Computed values

| crystal | space group | system | method | remark | result | measured |
|---|---|---|---|---|---|---|
| tetragonal Cu2NiCo3 | P4mm, tetragonal | +1% (001) biaxial strain, out-of-plane dimension fixed | SCAN+rVV10 | - | average DOS within approximately ±0.2 eV of the Fermi level 0.630 states/eV per atom; spin polarization near the Fermi level -55.53 %; maximum local spin moment 1.912 μ_B | - |
| CdHgS2 | Pna21 | - | DFT-HSE06 | - | lattice constant a 7.241 Å; b 8.354 Å; lattice parameter c 6.808 Å; mass per unit volume 6.083 g/cc; average nearest-neighbour interatomic distance 2.550 Å | - |
| orthorhombic Ni2LaAsN | Cmcm, orthorhombic | - | DFT-r2SCAN | - | average DOS within approximately ±0.2 eV of the Fermi level 0.664 states/eV per atom | - |
| MgCuSe2 | P-6m2 | - | PET-MAD-S 1.6 (machine-learned potential) | - | V/N 22 Å^3/atom | - |
| ScNi2Pt2Au | Imm2 | +1.6% biaxial strain in the (001) plane | DFT-r2SCAN | - | longest Sc–neighbour distance in the first coordination sphere 3.145 Å; out-of-plane strain ε⊥ for the (001) orientation -1.619 % | - |
| rhombohedral GaIn6N2Sb5 | R3m, rhombohedral | - | DFT-r2SCAN | - | average DOS within approximately ±0.4 eV of the Fermi level 0.149 states/eV per atom | - |
| triclinic PbSnCd2As2Sb2 | P1, triclinic | - | DFT-PBEsol | - | V/N 31 Å^3/atom | - |
| tetragonal CdHgTeSe | P4/mmm, tetragonal | - | PET-OMat-S (machine-learned potential) | - | stiffness matrix element C44 17.82 GPa; ν (Hill average) 0.318; longitudinal acoustic velocity (polycrystalline average) 3.148 km/s; transverse elastic wave velocity in the polycrystal 1.626 km/s; θD^el 181.5 K | - |
| orthorhombic InPd4Ni | Cmmm, orthorhombic | at 1.5 gigapascals | DFT-r2SCAN | - | total magnetic moment per atom 0.2 Bohr magnetons per atom | - |
| monoclinic VMnCl4I2 | C2/m, monoclinic | - | rVV10 | - | total magnetic moment per atom 0.6 Bohr magnetons per atom | - |
| rhombohedral Bi4SeS2 | R-3m, rhombohedral | - | DFT (LDA) | doubtful: it includes the strain energy of another functional's geometry | ΔHf -0.2 eV/atom | - |
| monoclinic In8Al2P8BiSb | Pm, monoclinic | (010) in-plane biaxial strain of +1% | DFT-PBEsol | - | strain-induced change in total energy 1.864 meV/atom; direction-averaged in-plane stress σip (positive for tension) 1.158 GPa | - |
| cubic Na3TeF | Pm-3m, cubic | +1.5% (001) biaxial strain, out-of-plane dimension fixed | WC | - | electron band mass 0.23 mₑ | - |
| orthorhombic Cd2Mg2RbKCs2Sb4 | Fmm2, orthorhombic | +2.4% uniaxial deformation along [100] | TASK | - | orientationally averaged effective hole mass (harmonic average) 0.462 mₑ | - |
| Nd2CuO4 | I4/mmm | at 3 GPa | PET-OMat-S (machine-learned potential) | - | V/N 14 Å^3/atom | Nd2CuO4 (I4/mmm) at ambient pressure: volume 13.53 Å³/atom (diffraction) |
| VCrPt6 | P-6m2 | - | DFT-r2SCAN | - | V/N 15 Å^3/atom | - |
| Co4NiCu5 | Cm | - | DFT-PBEsol | - | total magnetic moment per atom 0.7 Bohr magnetons per atom | - |
| monoclinic MoNb2O8 | C2/m, monoclinic | - | WC | - | average DOS within approximately ±0.4 eV of the Fermi level 0.180 states/eV per atom | - |
| rhombohedral NbBi2KO6 | R3, rhombohedral | - | LAK | doubtful | electron band mass 1.11 mₑ | - |
| monoclinic WScMg2O6 | C2/m, monoclinic | - | AM05 | doubtful: it includes the strain energy of another functional's geometry | ΔHf -2.6 eV/atom | - |
| Zn2LaAuTe4 | P2/m | - | DFT-r2SCAN | - | ΔHf -0.6 eV/atom | - |
| monoclinic NbNO2F6 | C2/m, monoclinic | at 1 gigapascals | r2SCAN+D3(BJ) | - | V/N 13 Å^3/atom | - |
| rhombohedral Cu3AgCo | R3m, rhombohedral | (0001) in-plane biaxial strain of -1% | MACE-MPA-0 (machine-learned potential) | - | V/N 13 Å^3/atom | - |
| rhombohedral Al2SnNi4Y | R-3m, rhombohedral | - | DFT-PBEsol | - | softest optical mode frequency at q = 0 (negative if unstable) 81.96 cm-1 | - |
| rhombohedral Al4As3Sb | R3m, rhombohedral | +1% uniaxial deformation along [0001] | DFT-PBEsol | - | orientationally averaged effective hole mass (harmonic average) 0.246 mₑ; strain-induced change in total energy 0.847 meV/atom; σ (uniaxial, tension positive) 1.146 GPa | - |
| C6H11NO2 | Pna21 | at 4 GPa | M06-SX | - | calculated E_gap 6.9 eV | - |
| monoclinic Zn4SeTe2S | Cm, monoclinic | -0.8% uniaxial deformation along [001] | DFT-HSE06 | - | lattice constant a 15.34 Å; b 4.156 Å; lattice parameter c 7.087 Å; mass per unit volume 5.206 g/cc; average nearest-neighbour interatomic distance 2.468 Å; shortest bond length from Zn to its first coordination sphere 2.357 Å | - |
| rhombohedral Sn2PdAg5 | R3m, rhombohedral | - | DFT-HSE06 | - | V/N 19 Å^3/atom | - |
| triclinic Ti2HfSi3 | P-1, triclinic | - | DFT-HSE06 | - | average DOS within approximately ±0.4 eV of the Fermi level 0.309 states/eV per atom | - |
| tetragonal CoAu2MgC | P4/mmm, tetragonal | - | DFT-r2SCAN | - | average DOS within approximately ±0.2 eV of the Fermi level 0.426 states/eV per atom; spin polarization near the Fermi level -61.67 %; GH 34.06 GPa; aggregate Young's modulus Y (VRH) 94.12 GPa; stiffness matrix element C11 200.7 GPa; stiffness matrix element C12 83.97 GPa | - |
| trigonal AlIn3Sc2N6 | P3m1, trigonal | - | HSE03 | - | calculated E_gap 1.9 eV | - |
| orthorhombic SnCdCu2Se3Te | Amm2, orthorhombic | - | r2SCAN0 | doubtful: it includes the strain energy of another functional's geometry | ΔE relative to the Cm configuration 7.553 meV/atom | - |